DFT results

Crystal & Symmetry & System & Theory & Result & expt. \\
\hline
PtCuAl$_{2}$ & P3m1 & - & SevenNet-0 (machine-learned potential) & bulk modulus 119 GPa & - \\
InCr3O4Cl4 & - & sheet, +0.75% biaxial strain in its plane & PBE & largest spin moment on one atom 3.112 μB & - \\
Nb$_{5}$MoC$_{3}$N$_{3}$ & P3m1 & - & PBE & volume 10.9 Å³ per atom & - \\
Ga$_{2}$AlN$_{3}$ & P3m1 & -1% isotropic strain within the (0001) plane & HSE06@PBE & calculated band gap 3.74 eV & Ga2AlN3 (alloy, P63mc): band gap 4.09 eV (film, photoluminescence peak) \\